DFT results

Compound, Symmetry, System, Method, Remark, Result, lab value
ScGeNO2, No. 74, -, r²SCAN+rVV10, -, orientationally averaged effective hole mass (harmonic average) 0.710 m_e, -
Hf4ZrTiN4O6, No. 8, at a pressure of 4 GPa, M06-2X, -, calculated band gap 6.42 eV, -
Hf2ZrNi4Si4, No. 71, -1% uniaxial deformation along [001], HSE06, -, calculated band gap 0.00 eV, -
RbNaZnO2, No. 15, -, MACE-MPA-0 (machine-learned potential), -, formation energy from the elements -1.45 eV/atom, -
KBaHgSb, No. 215, -, SCAN, -, V/N 36.1 Å3/atom, -
cubic quadruple perovskite LaMn7O12, -, at a pressure of 8 GPa, PBEsol, -, net magnetization 1.27 μB per atom, "LaMn7O12 (C2/m): net moment 0.2 μB/atom (a remanent moment, at a low temperature, by magnetisation measurements, on a polycrystal)"
IrPt5, No. 12, at a pressure of 16 GPa, MACE-MPA-0 (machine-learned potential), -, modulus of rigidity (Hill average) 100.8 GPa; VRH Young's modulus 276.1 GPa; ν (Hill average) 0.369; polycrystalline P-wave velocity 4.696 km/s; aggregate shear-wave velocity VS 2.138 km/s; θD from elastic constants 293.2 K, -
NaLaZr2O6, Pmn21, -, MACE-MPA-0 (machine-learned potential), -, lowest q = 0 optical phonon frequency ν_opt (minus sign if imaginary) 84.94 cm^-1, -
SrCa3MgIn3, No. 160, "ordering with R3m symmetry, 50% of pairs unlike", r2SCAN, -, a-axis length 5.529 Å; c-axis length 27.21 Å; density 3.987 g/cm^3; nearest-neighbor distance averaged over all atoms 3.320 Å, -
delafossite silver aluminum oxide, No. 166, +1.5% uniaxial deformation along [11-20], WC, -, CBM effective mass 0.48 m_e, -
ScHfBi, No. 139, -, PET-OMAD-S (machine-learned potential), -, stiffness matrix element C44 28.18 GPa; ν (Hill average) 0.310; polycrystalline P-wave velocity 3.510 km/s; aggregate shear-wave velocity VS 1.841 km/s; θD from elastic constants 214.9 K, -
CeRuAsO, P4/nmm, -, r²SCAN+SOC, -, net magnetization 0.17 μB per atom, -
V6RhPd, No. 200, -, optB88-vdW, -, DOS near EF (about ±0.2 eV) 1.225 states/eV per atom, -
C10H2Cl2O2S2, No. 14, at a pressure of 6 GPa, r²SCAN+D3(BJ), -, a-axis length 3.410 Å; lattice parameter b 18.73 Å; c-axis length 12.72 Å; density 2.377 g/cm^3; nearest-neighbor distance averaged over all atoms 1.346 Å; minimum first-shell coordination distance d_min of H 1.071 Å, "C10H2Cl2O2S2 (P21/c): a = 3.851, b = 19.822, c = 13.742 Å (single crystal, 100 K, single-crystal X-ray diffraction, on the paper's own axes)"
CoAu3Ni3, No. 44, -, r²SCAN-L, -, net magnetization 0.45 μB per atom, -
Hf2TiMoN2, No. 38, -, RPA@r²SCAN, -, formation energy from the elements -1.04 eV/atom, -
2H-cuprous aluminate, No. 194, +2.4% uniaxial deformation along [11-20], PBEsol, -, V/N 10.2 Å3/atom, unstrained CuAlO2 (P63/mmc): volume 9.99 Å³/atom (diffraction)
BaGdS2, R-3m, -, PET-OMat-S (machine-learned potential), -, modulus of rigidity (Hill average) 34.55 GPa; VRH Young's modulus 86.15 GPa; stiffness matrix element C11 97.42 GPa; stiffness matrix element C12 26.70 GPa; stiffness matrix element C13 42.56 GPa; stiffness matrix element C33 92.92 GPa, -
Ca2ZnSn, No. 225, -, r2SCAN, -, calculated band gap 0.00 eV, -
C8H6I2N2, No. 29, -, MS-PBEl, doubtful: it includes the strain energy of another functional's geometry, formation energy from the elements 0.02 eV/atom, -
TaWZr2S8, No. 156, -, r²SCAN+D3(BJ), -, V/N 20.5 Å3/atom, -
Hg2ZnSeTe2, No. 156, at a pressure of 2 GPa, r2SCAN, -, R at 589 nm 33.32 %; index of refraction at 589 nm 3.458; index of refraction at 193 nm 1.719; Im(ñ) at 193 nm 2.187, -
C9H6FNO3S, No. 2, -, r²SCAN+D3(BJ)-ATM, -, formation energy from the elements -0.29 eV/atom, -
CaCu, No. 194, -, PBEsol, -, bulk elastic modulus 31 GPa, -